DFT results

1. monoclinic Li$_2$TeIBr$_5$ (space group Cm, #8), +1% uniaxial strain along [100]: PBEsol+D3(BJ) calculated band gap 1.73 eV
2. rhombohedral HfPd$_2$Te$_6$ (space group R$\bar{3}$, #148): PBEsol v$_t$ (polycrystal) 1.154 km/s, Debye temperature from elastic constants 130.9 K
3. rhombohedral Zn$_2$Cu$_3$Ge (space group R$\bar{3}$m, #166): HSE06 calculated band gap 0.00 eV
4. trigonal GaAl$_2$P$_2$As (space group P3m1, #156), -1% uniaxial strain along [11-20]: rSCAN volume per atom 21.2 Å³/atom
5. rhombohedral CdHgZn$_5$Te$_7$ (space group R3m, #160): r2SCAN+D4 formation enthalpy -0.48 eV/atom
6. WC-type NbN (space group P-6m2): AM05 density of states within about 0.2 eV of the Fermi energy 0.125 states/eV per atom
7. tetragonal Pt$_8$NiPd (space group P4/m, #83), +1.6% biaxial strain in the (001) plane: HSEsol magnetic moment per atom 0.51 Bohr magnetons per atom
8. monoclinic ordered Si$_{2.5}$Ge$_{0.5}$C$_2$ (space group Cm, #8): PET-OMAD-S (machine-learned potential) formation enthalpy -0.02 eV/atom
9. tetragonal Ag$_2$MnGeS$_4$ (space group I$\bar{4}$, #82): PET-OMat-S (machine-learned potential) volume per atom 22.3 Å³/atom
10. rhombohedral ordered Cd$_{0.5}$Hg$_{0.5}$Se$_{0.5}$Te$_{0.5}$ (space group R3m, #160), +3% biaxial strain in the (0001) plane: GAM calculated band gap 0.00 eV
11. orthorhombic Ca$_2$SiSe$_4$ (space group Ama2, #40): r2SCAN+D3(BJ) m$_e$* 0.52 mₑ
12. CaIrO3-type MgGeO$_3$, +0.5% biaxial strain in the (100) plane: MVS calculated band gap 4.09 eV; vs experiment: unstrained MgGeO3 (Pbca): optical gap 5.68 eV (polycrystal, 295 K, diffuse reflectance)
13. orthorhombic SiO$_2$ (space group Ibam, #72), -3.6% biaxial strain in the (010) plane: non-SCC DFTB (tight binding) strain energy 8.442 meV atom⁻¹, average in-plane stress (σ$_{xx}$ + σ$_{yy}$)/2 (tensile > 0) -2.949 GPa
14. tetragonal YRuGa$_5$ (space group P4/mmm, #123): PBEsol+DMFT max. long-lived d moment (PM state) 0.038 Bohr magnetons, max. instantaneous d moment 1.427 Bohr magnetons, effective mass enhancement 1.047
15. monoclinic PtCd$_3$ (space group C2/m, #12): MACE-MPA-0 (machine-learned potential) (remark: without LO-TO splitting) highest Γ-point phonon frequency 150 1/cm
16. Hf$_2$PbC MAX phase, +1.5% biaxial strain in the (0001) plane: r2SCAN volume per atom 18.3 Å³/atom